crystal & space group & system & method & remark & result & experiment \\
\hline
monoclinic HCrO2 & Cc & O(i)⁰, 32-atom host supercell & r2SCAN+rVV10 & - & total spin magnetic moment of the cell 0.000 μ_B; largest single-site spin moment (m_max) 2.538 μ_B & - \\
tetragonal Al4RhGe (110) & I41/amd & 6.3 Å thick & DFT (r2SCAN) & - & E_vac − E_F 4.50 eV & - \\
Cd2SnGePSb3 & P1 & - & hybrid DFT (HSE06) & doubtful: it includes the strain energy of another functional's geometry & energy of mixing ΔE_mix (reference states: Cd2Sn2PSb3 and Cd2Ge2PSb3, both in space group C2) 3.640 meV atom⁻¹ & - \\
rhombohedral manganese(II) selenide & R-3m & V(Se)⁰ (site 1 of 2), 24-atom host supercell & hybrid DFT (HSE06) & not the ground state; doubtful: the result may owe much to the strain of another method's geometry & mean density of states in a window of roughly ±0.4 eV centred on E_F 0.271 states/eV per atom; spin polarization near the Fermi level 30.98 % & - \\
triclinic copper(II) tantalate (100) & P-1 & 7.3 Å thick & hybrid DFT (HSE06) & not the ground state & magnetic moment per atom 0.11 μB per atom & - \\
tetragonal MnCuCs2Cl6 & I4/mmm & - & DFT (PBEsol) & - & mean atomic volume 25.3 Å³/atom & - \\
trigonal sodium bismuthide (10-11) & P-3c1 & 10.3 Å thick & DFT-LDA & - & calculated energy band gap 0.15 eV & Na3Bi (P63/mmc): band gap 0.36 eV (film, 1 layer, 5 K, scanning tunnelling spectroscopy) \\
CaLaY2Ru & P4/mmm & neutral Ca-on-La antisite, 30-atom cell, from the pure elements & r2SCAN+SOC & doubtful: it includes the strain energy of another functional's geometry & ΔE_f 0.12 eV & - \\
tetragonal Ni3Co3Mn2 & P4mm & - & hybrid DFT (HSE06) & doubtful: the cell isn't fully relaxed & mean density of states in a window of roughly ±0.4 eV centred on E_F 0.241 states/eV per atom; spin polarization near the Fermi level -20.93 %; largest single-site spin moment (m_max) 3.935 μ_B & - \\
monoclinic GaAgCa2N (001) & P21/m & 22.1 Å thick & DFT (r2SCAN) & - & mean density of states in a window of roughly ±0.2 eV centred on E_F 0.297 states/eV per atom & - \\
murdochite-type MnMg6O8 & - & - & DD-RSH-CAM & - & calculated widest DOS gap near the Fermi level E_F 5.752 eV; calculated electronic gap between occupied and empty levels 5.752 eV; largest single-site spin moment (m_max) 3.032 μ_B & - \\
LaNi2Al5 & Immm & Mn substituting for Ni, 1 in 8 & r2SCAN+rVV10 & - & mean density of states in a window of roughly ±0.4 eV centred on E_F 0.352 states/eV per atom; spin polarization near the Fermi level -7.48 %; total spin magnetic moment of the cell 2.583 μ_B; largest single-site spin moment (m_max) 2.906 μ_B & - \\
cubic GaZnRhIr & F-43m & - & DFT (PBEsol) & - & mean density of states in a window of roughly ±0.4 eV centred on E_F 0.284 states/eV per atom; polycrystalline shear modulus in the Voigt-Reuss-Hill approximation 100.4 GPa; E_Hill 262.9 GPa; C11 336.0 GPa; C12 175.7 GPa; C44 116.8 GPa & - \\
hexagonal gallium sesquisulfide & - & Al(Ga) (site 2 of 2), 1 of 12 replaced & DFT (PBEsol) & - & substitution energy -0.91 eV & - \\
orthorhombic In5P2AsSb2 & Imm2 & - & hybrid DFT (HSE06) & - & calculated lowest direct bandgap 0.220 eV & - \\
orthorhombic NiMgO3 & Pnma & - & DFT (PBEsol) & - & mean density of states in a window of roughly ±0.4 eV centred on E_F 0.426 states/eV per atom; polycrystalline shear modulus in the Voigt-Reuss-Hill approximation 96.65 GPa; E_Hill 248.9 GPa; isotropic Poisson ratio (VRH) 0.288; isotropic aggregate V_P 8.097 km/s; aggregate shear-wave velocity V_S 4.420 km/s & - \\
AgNbSe3 & Cmcm & - & DFT (r2SCAN) & - & a-axis lattice constant 3.545 angstrom; b lattice parameter 14.69 angstrom; lattice constant c 8.221 angstrom; ρ_calc 6.792 g/cm^3; nearest-neighbor distance averaged over all atoms 2.620 angstrom; Se–neighbour distance averaged over the 3 closest atoms 2.672 angstrom & - \\
orthorhombic selenium(IV) oxide & Pmc21 & P(Se) (site 2 of 2), 1 of 8 replaced & DFT-LDA & - & total spin magnetic moment of the cell 1 μ_B; largest single-site spin moment (m_max) 0.244 μ_B & - \\
hexagonal GaAu2Y3Mg3 & P-62m & Ga(i)⁰, 27-atom host supercell & r2SCAN+SOC & - & mean density of states in a window of roughly ±0.4 eV centred on E_F 0.513 states/eV per atom & - \\
monoclinic In3AuSr2 (010) & Cm & 7.3 Å thick & hybrid DFT (HSE06) & - & E_vac − E_F 3.54 eV & - \\
monoclinic Al3Ti2Hf4C3 & C2/c & V(Al)⁰ (site 2 of 2), 24-atom host supercell & DFT-LDA & - & mean density of states in a window of roughly ±0.4 eV centred on E_F 0.492 states/eV per atom & - \\
orthorhombic Ni6Pt2Co3Fe & Immm & - & PET-OMat-S (machine-learned potential) & - & mean atomic volume 11.8 Å³/atom & - \\
CaMg11Pd & P-1 & - & optB88-vdW & - & mean density of states in a window of roughly ±0.4 eV centred on E_F 0.489 states/eV per atom & - \\
orthorhombic ErSeI & Pmmn & 2D sheet, N = 2 layers & rVV10 & not the ground state; doubtful: the cells may be in different spin or electronic states, so their differences needn't come from the stated change & energy of cleavage -0.12 J m-2 & - \\
hexagonal CoFe2Mn & P-6m2 & - & DFT (PBEsol) & - & isotropic aggregate V_P 6.993 km/s; aggregate shear-wave velocity V_S 4.263 km/s; elastic Debye temperature θ_D 650.5 K & - \\
Heusler InAu2Gd (110) & - & 7.3 Å thick & DFT (PBEsol) & - & magnetic moment per atom 1.78 μB per atom & - \\
MoMn2Ga & P4/mmm & (110) surface, 8.4 Å film & WC & doubtful & magnetic moment per atom 1.08 μB per atom & - \\
Cu5Si & P-62m & neutral Cu vacancy (next to 9 Cu and 3 Si), 36-atom cell, Si-rich & r2SCAN+D4 & - & ΔE_f 0.88 eV & - \\
NiAs-type AlAs & P63/mmc & Si substituting for Al, 1 in 18 & BEEF-vdW & - & mean density of states in a window of roughly ±0.4 eV centred on E_F 0.212 states/eV per atom & - \\
tetragonal Nb6ON5 & I4/mmm & - & SOGGA & doubtful: the cell and its end members may not have kept one structure & energy of mixing ΔE_mix (reference states: NbO and NbN, both in space group Pm-3m) -58.16 meV atom⁻¹ & - \\
monoclinic Ni5Co4Fe3 & P2/m & - & PBEsol+DMFT & - & largest screened d-shell local moment in the paramagnetic phase 2.318 μ_B; maximum equal-time d-shell moment 2.624 μ_B & - \\
Sc2Ga3AlN6 & C2/m & (100) surface, 9.1 Å film & hybrid DFT (HSE06) & - & E_surf 2.21 J m-2 & - \\